Simulation summary

Y2ScAlN4 [R3m] by vdW-DF3-opt1 → computed direct band gap 1.150 eV
RbScS2 [R-3m] by DFT (LDA) → lowest q = 0 optical phonon frequency ν_opt (minus sign if imaginary) 95.38 cm^-1
Ru2Pt3 [R-3m], +1.6% biaxial strain in the (0001) plane by DFT-PBEsol → average DOS within approximately ±0.2 eV of the Fermi level 1.119 states/eV per atom, strain-induced change in total energy 13.79 meV atom⁻¹, average of the two in-plane principal stresses (tension taken as positive) 9.085 GPa
Ba₂LuPO₆ [Fm-3m], (001) biaxial strain, ε = +1.6% by DFT (r2SCAN) → strain-induced change in total energy 6.108 meV atom⁻¹, average of the two in-plane principal stresses (tension taken as positive) 4.705 GPa
LaScIn₂O₆ [R-3], uniaxial [11-20] strain of -1.6% by DFT (r2SCAN) → static relative permittivity 15
CrAg₃Te₄ [P-43m] by DFT (r2SCAN) → average DOS within approximately ±0.2 eV of the Fermi level 0.533 states/eV per atom, degree of spin polarisation around EF 29.44 %, maximum local spin moment 2.778 μ_B
Li₂MgGeTe₄ [I-4] by DFT-PBEsol → lowest q = 0 optical phonon frequency ν_opt (minus sign if imaginary) 35.29 cm^-1, ε∞ (isotropic average) 7.135, direction-averaged n(0) 2.671
Y₂PtTe [R3m] by rev-vdW-DF2 → ΔEf -1.3 eV atom⁻¹
Mg₂Cd₂Zn₂Se₅S [C2] by DFT (LDA) (remark: doubtful: it includes the strain energy of another functional's geometry) → ΔH_mix relative to MgCdZnS₃ (Imm2) and MgCdZnSe₃ (Imm2) -0.042 meV atom⁻¹
HfNbN [Pmn2₁] by hybrid DFT (HSE06) → computed band gap 0.0 eV
LaPdGaAl [R3m] by PET-OMAD-S (machine-learned potential) → bulk modulus K 82 GPa
Mg₂AsN₃ [Cmc2₁] by DFT-PBEsol → ΔEf -0.6 eV atom⁻¹
HfTi2Hg3 [P4/mmm] by DFT-PBEsol → bulk modulus K 127 GPa
BaSrPt₂Ge₆ [Amm2], uniaxial [001] strain of -0.5% by r2SCAN+SOC → average DOS within approximately ±0.2 eV of the Fermi level 0.307 states/eV per atom, strain-induced change in total energy 0.176 meV atom⁻¹, uniaxial stress (+ tensile, − compressive) -0.551 GPa
Y₂Si₃ [Imm2] by hybrid DFT (HSE06) → Debye temperature from elastic wave velocities 397.9 K
RuRhGaGe [F-43m] by OFR2 → ΔEf -0.4 eV atom⁻¹
LaHgHfP₃ [P2₁/m], at the lattice parameters of LaHgHfAs₃ by DFT (r2SCAN) → average DOS within approximately ±0.4 eV of the Fermi level 0.157 states/eV per atom
K₂OsO₂Br₄ [I4/mmm] by MACE-MPA-0+D3(BJ) (machine-learned potential) → volume 28 Å3/atom
LaYO₂H₂ [P-4m2], superlattice with a 1 + 1 repeat by SG4 → volume 13 Å3/atom
ordered Ge₀.₅Si₀.₅C [P-4m2] by PBEsol on HSE06 bands+SOC → mobility of electrons parallel to the c axis at T = 300 K 2089 cm2/V·s, μe,⊥(300 K) along the strain-plane normal 2089 cm2/V·s
SrPt₃Si₂ [P6/mmm] by optB88-vdW → volume 18 Å3/atom
NiSi₂ [Fm-3m], (001) biaxial strain, ε = -1% by DFT (r2SCAN) → volume 13 Å3/atom; vs measured: unstrained NiSi2 (Fm-3m): volume 13.17 Å³/atom (diffraction)
Co₄CuAgAl₂ [Cmmm] by HISS → volume 13 Å3/atom
Li3RhO4 [Cmmm], -2% biaxial strain in the (010) plane by r2SCAN+D3(BJ) → net spin moment 0.0 Bohr magnetons per atom